CoNi2Sn6 in P-3m1 / SevenNet-0 (machine-learned potential) / C44: 24.05 GPa
HfTiSbP in P63mc / PBE / a-axis lattice constant: 3.728 Å / c: 12.92 Å / ρ_calc: 8.096 g/cm^3 / ⟨d_NN⟩: 2.585 Å
CdGeMnO4 in Imma / PBEsol / formation energy per atom: -1.39 eV/atom
AlAs2Sc in I4_1/amd / PBE / volume: 19.9 Å³ per atom
layered α-AlLiO2 / MACE-MPA-0 (machine-learned potential) / formation energy per atom: -2.85 eV/atom [experiment: AlLiO2 (P41212): formation enthalpy -1190 kJ/mol, or -3.08 eV/atom (298 K, Kubaschewski's thermochemical tables)]
MoS4Ta in P-6m2, +1% biaxial strain in the (0001) plane / PBE+D3(BJ) / relative change in the (0001) interplanar spacing: -0.254 %
HfO8Zr3 in I-42m, +2.25% biaxial strain in the (001) plane / PBEsol / calculated smallest direct gap: 3.753 eV
CdO2Zn in P-4m2, +2.4% biaxial strain in the (001) plane / PBEsol (remark: without LO-TO splitting) / highest-frequency Γ mode without LO–TO splitting: 474 cm^-1
LaLiO7V2 in I-4m2, +2% uniaxial strain along [110] / r2SCAN (remark: doubtful) / direction-averaged hole mass m_h (harmonic mean): 1.445 m_0
CSi in P6_3/mmc / RPBE / volume: 8.7 Å³ per atom [experiment: CSi (24-layer polytype, R3m): volume 10.37 Å³/atom (diffraction)]
Cd7ZnS8 in P3m1, +0.8% biaxial strain in the (11-20) plane / LDA / volume: 23.8 Å³ per atom
Cu2FN in P-4m2, at 5 GPa / WC / D(E) averaged from about 0.2 eV below to about 0.2 eV above E_F: 0.314 states/eV per atom / avg. Fermi velocity v_F: 3.588 10⁵ m/s
KLuS2 in R-3m, -3% biaxial strain in the (10-10) plane / r2SCAN / strain energy per atom: 15.43 meV per atom / average in-plane stress (tensile positive): -3.482 GPa
CCrNbSi in R3m / PBEsol / magnetization M: 0.11 Bohr magnetons per atom
tetragonal CsI3Pb, -4.5% biaxial strain in the (001) plane, other dimensions held / vdW-DF2 / calculated smallest direct gap: 1.394 eV
Al5Au2 in I4/mmm, at 8 GPa / TPSS / D(E) averaged from about 0.2 eV below to about 0.2 eV above E_F: 0.322 states/eV per atom
C2NbSi in P6_3mc / SevenNet-0 (machine-learned potential) (remark: without LO-TO splitting) / highest-frequency Γ mode without LO–TO splitting: 790 cm^-1
LuZnAlC2 in P-4m2 / optB88-vdW / direction-averaged hole mass m_h (harmonic mean): 0.567 m_0
AlIn4Sb5 in R3m / WC / calculated band gap E_g: 0.00 eV
CoCl2, sheet / HSE06 / conduction band minimum below the vacuum level: 4.46 eV
SnPtTe4 in P3m1 / PBE+D3(BJ) / volume: 27.6 Å³ per atom
GePd4Si in Pmmn / r2SCAN / D(E) averaged from about 0.4 eV below to about 0.4 eV above E_F: 0.436 states/eV per atom
NbO5Ta in Pm, +2.4% biaxial strain in the (010) plane, other dimensions held / SevenNet-0+D3(BJ) (machine-learned potential) / strain energy per atom: 21.80 meV per atom / average in-plane stress (tensile positive): 8.969 GPa
GePtSiTi in Pmc2_1, +1.5% biaxial strain in the (001) plane / PBEsol (remark: doubtful: it relaxed to a cell whose proportions differ from the given one's by over 8%) / volume: 15.7 Å³ per atom
rutile TiO2 in P42/mnm / LDA / volume: 10.1 Å³ per atom [experiment: volume 10.38 Å³/atom (diffraction)]
CoFe in Cmmm / PBEsol / ρ_calc: 8.714 g/cm^3 / ⟨d_NN⟩: 2.413 Å / a-axis lattice constant: 2.779 Å / b: 3.990 Å / c: 3.945 Å / minimum distance from Co to any other atom: 2.413 Å [experiment: CoFe (wairauite, Pm-3m): density 8.23 g/cm³ (calculated from X-ray cell)]
HfLuMg6 in P-6m2 / PBE (remark: doubtful) / lowest Γ-point phonon frequency excluding acoustic modes (imaginary reported as negative): -293.3 cm^-1
Mg3O2Se in P-3m1 / LAK / volume: 12.8 Å³ per atom
CuPt-ordered As2GaIn in R3m / MACE-MPA-0 (machine-learned potential) / formation energy per atom: -0.27 eV/atom
geikielite (MgTiO3) in R-3, at 2.5 GPa / PBE (remark: doubtful) / electron effective mass: 3.72 m_0
Sn3SiO8 in P2, +3% uniaxial strain along [100] / PBE / electron effective mass: 0.20 m_0
CsCl-type HgLi in Pm-3m / MACE-MPA-0 (machine-learned potential) / longitudinal acoustic velocity (polycrystalline average): 2.386 km/s / isotropic aggregate V_S: 1.389 km/s / Θ_D (elastic): 173.5 K